C4Te6 [No. 14], at 8 GPa by SCAN+rVV10 -> volume 20.5 A^3/atom
AuCu2Mg [No. 119] by r2SCAN+SOC -> heat of formation -0.22 eV atom⁻¹
VZrPtSe6 [No. 156] by r2SCAN+rVV10 (remark: doubtful: it includes the strain energy of another functional's geometry) -> heat of formation -0.92 eV atom⁻¹
MgZnGeO4 [No. 8], on the lattice of MgZnHfO4 by AM05 (remark: doubtful: a control may not isolate what it is meant to, or may not be quite as described) -> calculated lowest direct band-gap energy E_dir 1.302 eV
Fe5CoRh2 [No. 139], -2.25% biaxial strain in the (001) plane by HSE06 -> net magnetization 2.40 μB/atom
Ti2CuAl [No. 47], +3% biaxial strain in the (001) plane by optB88-vdW -> mean density of states in a window of roughly ±0.2 eV centred on EF 0.849 states/eV per atom, strain energy per atom 18.09 meV per atom, mean biaxial stress (tension positive) 6.225 GPa
delafossite CuAlO2 [No. 166], +1% uniaxial strain along [0001] by LAK -> calculated Eg 2.12 eV
KIrO2 [P-3m1] by GGA-PBEsol -> C13 37.71 GPa, C33 240.1 GPa, C44 21.59 GPa, Poisson's ratio (Hill) 0.314, polycrystalline longitudinal sound velocity 4.758 km/s, shear sound speed (polycrystalline) 2.479 km/s
GdZn2SiGe [P4/nmm] by MACE-MPA-0 (machine-learned potential) -> Hill shear modulus 31.68 GPa, polycrystalline Young's modulus (Hill) 83.80 GPa, Γ-point frequency of the computational cell's topmost phonon branch 325.8 cm-1, energy relative to the ordered P4/mmm structure 11.59 meV per atom, Poisson's ratio (Hill) 0.323, polycrystalline longitudinal sound velocity 4.138 km/s
LiBi [No. 166] by SevenNet-l3i5 (machine-learned potential) -> volume 24.6 A^3/atom
Zr2B3 [No. 63] by LDA (remark: doubtful: it includes the strain energy of another functional's geometry) -> heat of formation -0.94 eV atom⁻¹
AgSbTe2 [Amm2] by r²SCAN -> ρ 7.196 g/cc, mean NN distance 2.936 Å, lattice parameter along the a axis 4.278 Å, cell parameter along the b axis 6.074 Å, c-axis lattice parameter 8.610 Å, mean Ag-site bond distance (CN = 6) 2.966 Å [lab value: AgSbTe2 (Fm-3m): density 7.12 g/cm³ (composition may be Ag19Sb29Te52)]
YbPt3B2 [P6/mmm] by PET-OMat-S (machine-learned potential) (remark: without LO-TO splitting) -> top zone-centre optical mode 518 cm-1
Cs2Sc2Bi2S [I4/mmm] by optB88-vdW -> calculated Eg 0.00 eV
Sn2BiAsSe2S3 [No. 8] by GGA-PBEsol -> heat of formation -0.30 eV atom⁻¹
ZrVMo2N4 [No. 2] by N12 -> calculated Eg 0.00 eV
K2Li2HfS4 [No. 12] by r²SCAN -> heat of formation -1.68 eV atom⁻¹
Zr6CSn [R-3] by r2SCAN+SOC -> calculated Eg 0.00 eV
TaMnRh6 [P4/mmm] by SevenNet-l3i5 (machine-learned potential) -> Hill shear modulus 77.95 GPa, polycrystalline Young's modulus (Hill) 209.5 GPa, C11 359.9 GPa, C12 138.4 GPa, C13 184.0 GPa, C33 283.4 GPa
Cu3PO4 [P-43m] by PBEsol+D3(BJ) -> mean density of states in a window of roughly ±0.2 eV centred on EF 0.245 states/eV per atom
ZrSnSi2O8 [No. 82], +3% biaxial strain in the (001) plane, other dimensions held by MS-B86bl -> calculated Eg 2.58 eV
MgAu2Ga [No. 225], on the lattice of MgAu2Al by TM -> mean density of states in a window of roughly ±0.2 eV centred on EF 0.267 states/eV per atom
Ba3Y4O9 [No. 146], +2% biaxial strain in the (10-10) plane, other dimensions held by HSE06 -> calculated lowest direct band-gap energy E_dir 4.801 eV [lab value: unstrained Ba3Y4O9 (R3): band gap 5.59 eV (powder, diffuse reflectance)]
IrIn2BiO8 [Cmmm] by vdW-DF2 -> net magnetization 0.13 μB/atom
Cd4HgZnTe6 [No. 156], +3% uniaxial strain along [0001] by GGA-PBEsol (remark: doubtful: the gap is so narrow that the bands may be crossed or inverted) -> calculated Eg 0.14 eV
W5MoN6 [No. 156], -2% biaxial strain in the (0001) plane by MACE-MPA-0 (machine-learned potential) -> strain energy per atom 12.91 meV per atom, mean biaxial stress (tension positive) -9.627 GPa
Ta3Ga4 [No. 71] by GGA-PBEsol -> ρ 12.27 g/cc, mean NN distance 2.597 Å, lattice parameter along the a axis 2.820 Å, cell parameter along the b axis 4.482 Å, c-axis lattice parameter 17.60 Å, average first-shell bond length around the Ta site 2.845 Å
Ca3MgZn2N2As2 [Pm] by HSE06 -> strong optical absorption onset E_onset at 10 μm⁻¹ 2.643 eV, R(589 nm) 28.25 %, refractive index at 589 nm 3.265, extinction coefficient at 589 nm 0.109, refractive index at 193 nm 1.658, extinction coefficient at 193 nm 1.795
Hf8GaN4 [No. 87], on the lattice of Ti8GaN4 by GGA-PBEsol -> calculated Eg 0.00 eV
VNi2Si [No. 11] by r²SCAN -> volume 11.4 A^3/atom
Pd3V2S8 [No. 164] by r2SCAN+SOC (remark: doubtful: it includes the strain energy of another functional's geometry) -> heat of formation -0.71 eV atom⁻¹
SnSb6Te10 [No. 166] by r2SCAN+D3(BJ) -> volume 32.6 A^3/atom